DFT results

r²SCAN+D3(BJ)-ATM predicts that 2H-CuAlO2 (P63/mmc) has a static permittivity of 9.0. Measurements on CuAlO2 (R-3m) find a static permittivity of 5.5 (single crystal, along c, polarized infrared reflectance).

DFT (PBEsol) predicts that Ba3CaS4 (P4/mmm, No. 123) has a static permittivity of 32.1.

DFT (PBEsol) gives Ga4Se7S (P1, No. 1) (remark: doubtful) a static permittivity of 16.4.

DFT (PBEsol) gives Ba2AuO2F (R-3m, No. 166) a static permittivity of 13.8.

r²SCAN+D3(BJ) gives AlPTeSe3 (P1, No. 1) a static permittivity of 9.3.

DFT (PBEsol) predicts that CdMg3S3Se (Pmm2, No. 25) has a static permittivity of 7.4.

BLYP gives antifluorite Li2O (uniaxial [001] strain of +1.5%) a static permittivity of 8.1. Experiment gives Li2O (Fm-3m) a static permittivity of 8.06 (by infrared reflectivity, on a single crystal).

r²SCAN+D3(BJ) gives KNa2VO4 (I-42m, No. 121) a static permittivity of 6.7.

DFT (PBEsol) gives SrBi2O6 (P-31m, No. 162) (under an applied pressure of 6 GPa) a static permittivity of 11.4.

DFT (PBEsol) gives tetragonal YOF (+3% shear deformation between [110] and [001]) (remark: doubtful: the differences between the cells may be largely numerical noise or rounding) a static permittivity of 14.8.

DFT (r2SCAN) gives rhombohedral LaAlO3 (R-3c, No. 167) (+1.5% shear deformation between [1-100] and [11-20]) a static permittivity of 26.5. Measurements on unstrained LaAlO3 (perovskite, R-3c) find a static permittivity of 23 (ceramic, at microwave frequency).

r²SCAN+D3(BJ) predicts that AlPS2Se2 (C2, No. 5) has a static permittivity of 7.7.